Calculated properties

DFT-PBE predicts that AuFeOTe (#67) ((001)-plane biaxial strain: -2.25%) (remark: doubtful: the average over energy may be far from the value at the Fermi level itself, and can even change the other way) has a density of states within about 0.4 eV of the Fermi level of 0.726 states/eV per atom.

PBE+D3(BJ) predicts that HgBrI (#115) has an elastic constant C33 of 15.11 GPa and an elastic constant C44 of 5.41 GPa.

PBEsol+D3(BJ) gives rutile GeO₂ (#136) a calculated band gap of 1.1 eV. When it is measured, the band gap is 4.68 eV (rutile, 10 K, optical absorption).

DFT-PBE gives Mn2SeTe (P-6m2) a volume of 21 Å³/atom.

MACE-MPA-0 (machine-learned potential) gives MnBi₂S₄ (manganese bismuth sulfide) (#166) (remark: doubtful: it includes the strain energy of another functional's geometry) an energy of formation of -0.4 eV/atom.

MACE-MPA-0 (machine-learned potential) gives MgZnGe₂O₆ (#8) a shear modulus (Hill average) of 55.74 GPa, a Young's modulus (Hill average) of 143.5 GPa, a Poisson's ratio (Hill average) of 0.287, a longitudinal speed of sound in a polycrystal of 6.249 km/s, a transverse speed of sound in a polycrystal of 3.416 km/s and an elastic Debye temperature of 502.4 K.

DFT-PBE predicts that SnGeSi₂O₈ (#44) has a volume of 10 Å³/atom.

DFT-PBE predicts that SnSiC₂ (#160) (remark: without LO-TO splitting) has a top optical phonon of 863 cm-1.

hybrid DFT (HSE06) predicts that a sheet of TiS2 (on the lattice of HfS2) has an electron affinity of 5.4 eV.

HSE03 predicts that double perovskite Ba₂ZnOsO₆ (pressure: 3 GPa) has a largest spin moment on one atom of 0.933 μB.

PW91 gives Ag4CuNiIn2 (Pmm2) (remark: doubtful: it includes the strain energy of another functional's geometry) an energy of formation of 0.0 eV/atom.

r²SCAN0 gives ScSnGeSbSe₅ (#156) ((0001)-plane biaxial strain: +2%) a calculated smallest direct gap of 1.648 eV.

DFT (r2SCAN) predicts that Nb₂WTaO₈ (niobium tungsten tantalum oxide) (#47) has a density of states within about 0.4 eV of the Fermi level of 0.421 states/eV per atom.

DFT (r2SCAN) predicts that CdTiO₂Se (#123) has a calculated band gap of 0.0 eV.

MACE-MPA-0 (machine-learned potential) gives NiAs-type BaO (#194) ((0001)-plane biaxial strain: -1%) a volume of 21 Å³/atom.

DFT-PBEsol gives WC-type NbN (+0.75% [0001]/[1-100] shear strain) a calculated band gap of 0.0 eV. Experimentally, unstrained NbN (δ, cubic, Fm-3m) has a band gap of 0 eV (a metal, no gap).

HSE06@PBE predicts that Mg₂SnGeN₄ (#7) ((001)-plane biaxial strain: +1%) has a calculated band gap of 2.9 eV.

PBE+D3(BJ) gives TaMoSe₂Te₂ (#187) an energy of formation of -0.4 eV/atom.

vdW-DF-C09 predicts that B2 MgAg (Pm-3m) (+1.5% biaxial strain in the (111) plane) has a calculated band gap of 0.0 eV. Measurements on unstrained MgAg (Pm-3m) find a band gap of 0 eV (metallic, no gap).

MACE-MPA-0 (machine-learned potential) predicts that ZrSi3O8 (Cmmm) has a volume of 9 Å³/atom.

DFT-PBEsol predicts that β-Si3N4 (P63/m) (+2.4% biaxial strain in the (0001) plane, other dimensions held) has an energy relative to the unstrained cell of 21.56 meV/atom and a mean in-plane stress, positive in tension of 13.15 GPa.

PET-OMat-S (machine-learned potential) predicts that Pb₃Ge₅ (lead germanide) (#156) has an energy of formation of 0.2 eV/atom.

DFT (r2SCAN) gives Li₄HfCO₆ (#5) (pressure: 16 GPa) a calculated band gap of 5.0 eV.

PET-OMAD-S (machine-learned potential) gives Nb4CN2 (I4/mmm) (+0.75% biaxial strain in the (001) plane) a volume of 12 Å³/atom.